First-principles data

At the DFT-r2SCAN level, the (21-34) surface of Ho3ScO6 (space group R-3) (remark: 4f levels left out) shows a semilocal electron affinity of 0.57 eV and a semilocal ionisation energy of 5.64 eV.
At the DFT-r2SCAN level, LiThCu4 (space group F-43m, #216) shows a volume of 15.6 Å³/atom.
According to r2SCAN+rVV10, PbCl2 (space group Fm-3m) has a density of 5.48 g/cm³, an energy above competing phases of 34 meV/atom and a cohesive energy of 3.34 eV/atom. When PbCl2 (Pnma) is measured, the cohesive energy is 2.764 eV per atom. When PbCl2 (cotunnite, Pnma) is measured, the density is 5.8 g/cm³ (specific gravity).
At the DFT-r2SCAN level, the (001) surface plane of Pu2ZnBi4 (space group P-4m2, #115) (remark: on the Pu side of (001), next to Bi and Pu) shows a barrier to splitting adsorbed H2 in r2SCAN of 0.88 eV, a barrier to splitting gaseous H2 in r2SCAN of 0.697 eV and a transition-state energy for splitting H2 in r2SCAN of 0.70 eV.
According to DFT-r2SCAN, the dilute limit of Cu doping in Mo has a heat of solution of Cu of 1.12 eV, a heat of solution of Cu at saturation of 1.12 eV, a change of volume by one atom of Cu of -3.2 Å³ and an excess of the heat at saturation over that from the element of 0.00 eV.
At the r2SCAN+rVV10 level, the (111) surface plane of V5B6 (space group Cmmm, #65) shows a surface energy of 3.64 J/m2.
At the r2SCAN+rVV10 level, In5As3Se3 (space group Pmm2) shows a formation energy of -0.49 eV/atom.
At the HSE06+D3 level, ullmannite-type BiIrSe shows a volume of 20.1 Å³/atom.
According to DFT-r2SCAN, the (331) surface plane of C15 HfFe2 (space group Fd-3m, #227) has a work function of 3.73 eV.
At the r2SCAN with independent particles and HSE06's gap, where absorption reaches 1 per μm level, Zn2GaO2N (space group P63mc, #186) (gap: HSE06, wavelength: 589, thickness: 500) shows a photon energy at which absorption reaches 1 per μm of 2.48 eV.
At the DFT-r2SCAN level, LaCuOS (space group P4/nmm, #129) shows a volume of 16.9 Å³/atom. Measurements on it find a volume of 17.00 Å³/atom (diffraction).
At the DFT-r2SCAN level, Nb3Mo5 (space group P4/mmm, #123) (remark: 54% if the elements aren't told apart) shows a share of the equilibrium shape on its main form of face of 37.4 %.